Calculated properties

formula, space group, case, theory, remark, highest zone-center phonon frequency [cm-1], experimental value
fluorite-type lutetium dihydride, Fm-3m, -, DFT-PBEsol, without LO-TO splitting, 1207, "highest zone-centre phonon 1200 cm⁻¹ (powder, Raman spectroscopy)"
rock-salt TiN, Fm-3m, +1.6% uniaxial strain along [111], PET-OMAD-S (machine-learned potential), without LO-TO splitting, 528, -
AuTa, P4/mmm, -, PET-OMAD-S (machine-learned potential), without LO-TO splitting, 150, -
α-NaFeO2-type potassium bismuth sulfide, -, -, DFT-PBEsol, without LO-TO splitting, 251, -
ZrSnS4, I-4, -, PET-OMAD-S (machine-learned potential), without LO-TO splitting, 367, -
InAl2P2Sb, I-4m2, -, DFT-PBEsol, without LO-TO splitting, 395, -
wurtzite aluminum nitride, P6_3mc, -1% (0001) biaxial strain, DFT-PBEsol, without LO-TO splitting, 722, "AlN (F-43m): highest zone-centre phonon 646 cm⁻¹ (film, infrared spectroscopic ellipsometry)"
AlB2-type hafnium diboride, P6/mmm, -, DFT-PBEsol, without LO-TO splitting, 825, -
CaPbF6, Fm-3m, -, DFT-PBEsol, without LO-TO splitting, 564, -
VB2, P6/mmm, on the lattice of TaB2, DFT-PBEsol, without LO-TO splitting, 802, -
LaB2C2, P4/mbm, -, DFT-PBEsol, without LO-TO splitting, 1302, -
cubic SrF2, Fm-3m, -, DFT-PBEsol, without LO-TO splitting, 284, "highest zone-centre phonon 383 cm⁻¹ (fluorite, 300 K)"
RuIr, P-6m2, -, DFT-PBEsol, without LO-TO splitting, 230, -
NaNCO, R3m, +0.5% (0001) biaxial strain, DFT-PBEsol, without LO-TO splitting, 2265, -
NaBiTe2, R-3m, -, DFT-PBEsol, without LO-TO splitting, 145, -
rock-salt tantalum carbide, -, +0.8% (001) biaxial strain, MACE-MPA-0 (machine-learned potential), without LO-TO splitting, 451, -